DFT results

Crystal & Symmetry & Functional & Result & observed \\
\hline
Ba2SrTi3O9 & Cmm2 & r2SCAN meta-GGA & mean electronic permittivity 5.50 & - \\
AgGaSe2 & P-4m2 & r²SCAN+rVV10 and r²SCAN & mean electronic permittivity 8.34 & AgGaSe2 (chalcopyrite, I-42d): electronic permittivity = 6.8 \\
Ge3As2Se6 & R-3m & r²SCAN+rVV10 and r²SCAN & mean electronic permittivity 40.58 & - \\
KNdSiS4 & P21 & r²SCAN+rVV10 and r²SCAN & mean electronic permittivity 4.40 & - \\
Ag2In2Te3S & C2 & r2SCAN meta-GGA & mean electronic permittivity 9.00; mean static permittivity 11.9; mean polar phonon 22 meV; mean phonon 15 meV & - \\
RhAsO4 & I4_1md & r2SCAN meta-GGA & mean electronic permittivity 7.46 & - \\
KGa3 & I-4m2 & r2SCAN meta-GGA & mean electronic permittivity 25.84 & - \\
cadmium antimonide CdSb2 & I4_122 & r²SCAN+rVV10 and r²SCAN & mean electronic permittivity 18.42 & - \\
2H-MoS2 & P63/mmc & r2SCAN meta-GGA & mean electronic permittivity 11.70; mean static permittivity 11.8; mean polar phonon 49 meV; mean phonon 37 meV & electronic permittivity = 15.2 (2H, in the basal plane, 298 K, Lorentz oscillator reflectance fit), static permittivity = 6.28 (2H, single crystal, along c, 298 K, derived from single-oscillator fit, infrared reflectance) \\
ordered Sn0.8Ge0.2S & I4 & r2SCAN meta-GGA & mean electronic permittivity 22.88 & - \\
SrAg2GeSe2S2 & C2 & r2SCAN meta-GGA & mean electronic permittivity 6.63 & - \\
Ag2CdSnSe2S2 & Fmm2 & r²SCAN+rVV10 and r²SCAN & mean electronic permittivity 8.11 & - \\
intermetallic MgTiNi2Bi2 & I-42d & r2SCAN meta-GGA & mean electronic permittivity 26.33 & - \\
ordered GeTe0.5Se0.5 & R3m & r²SCAN+rVV10 and r²SCAN & mean electronic permittivity 15.73 & - \\
barium niobium oxide Ba4Nb2O9 & P-3m1 & r2SCAN meta-GGA & mean electronic permittivity 4.06 & - \\
chalcopyrite CdSiP2 & - & r2SCAN meta-GGA & mean electronic permittivity 9.61 & - \\
ordered Sn0.25Ge0.75Te & Pmn2_1 & r²SCAN+rVV10 and r²SCAN & mean electronic permittivity 41.49 & - \\
ordered Hg0.25Cd0.75Se & P-43m & r²SCAN+rVV10 and r²SCAN & mean electronic permittivity 7.79 & - \\
wurtzite CdTe & P6_3mc & r2SCAN meta-GGA & mean electronic permittivity 7.30; mean static permittivity 10.1; mean polar phonon 21 meV; mean phonon 13 meV & CdTe (F-43m): electronic permittivity = 7.1; CdTe (phase not stated): static permittivity = 10.5 (single crystal, 80 K, polished on pitch, infrared reflectivity) \\
RaGaSiH & P3m1 & r2SCAN meta-GGA & mean electronic permittivity 13.80; mean static permittivity 19.6; mean polar phonon 42 meV; mean phonon 46 meV & - \\
barium titanium oxide BaTiO3 & Amm2 & r2SCAN meta-GGA & mean electronic permittivity 5.29 & BaTiO3 (P4mm): electronic permittivity = 5.8 (from n squared) \\
Ag2CdSiO4 & I-4 & r2SCAN meta-GGA & mean electronic permittivity 4.49 & - \\
Sn4GeTe4Se & R3m & r²SCAN+rVV10 and r²SCAN & mean electronic permittivity 40.42 & - \\
CsY(BH4)4 & I41/a & r2SCAN meta-GGA & mean electronic permittivity 2.37 & - \\
intermetallic Ti2Ni2InBi & I-42d & r2SCAN meta-GGA & mean electronic permittivity 23.88 & - \\
lead zirconium titanium oxide Pb3ZrTi2O9 & Cm & r2SCAN meta-GGA & mean electronic permittivity 6.00; mean polar phonon 56 meV; mean phonon 37 meV & - \\
CsLi2(NH2)3 & Cmcm & r²SCAN+rVV10 and r²SCAN & mean electronic permittivity 2.78 & - \\
Na2(H2SeO3)(SeO4)·H2O & Cmc2_1 & r2SCAN meta-GGA & mean electronic permittivity 2.57 & - \\
Ba2Sr3CaMg2Si4O16 & Pm & r2SCAN meta-GGA & mean electronic permittivity 3.15 & - \\
Zn3Sb4O6F6 & I-43m & r2SCAN meta-GGA & mean electronic permittivity 3.47 & - \\
LiAlP2S6 & C2/c & r2SCAN meta-GGA & mean electronic permittivity 4.90; mean static permittivity 7.9; mean polar phonon 47 meV; mean phonon 36 meV & - \\
cesium magnesium arsenide CsMgAs & P4/nmm & r2SCAN meta-GGA & mean electronic permittivity 6.30; mean static permittivity 10.8; mean polar phonon 22 meV; mean phonon 18 meV & - \\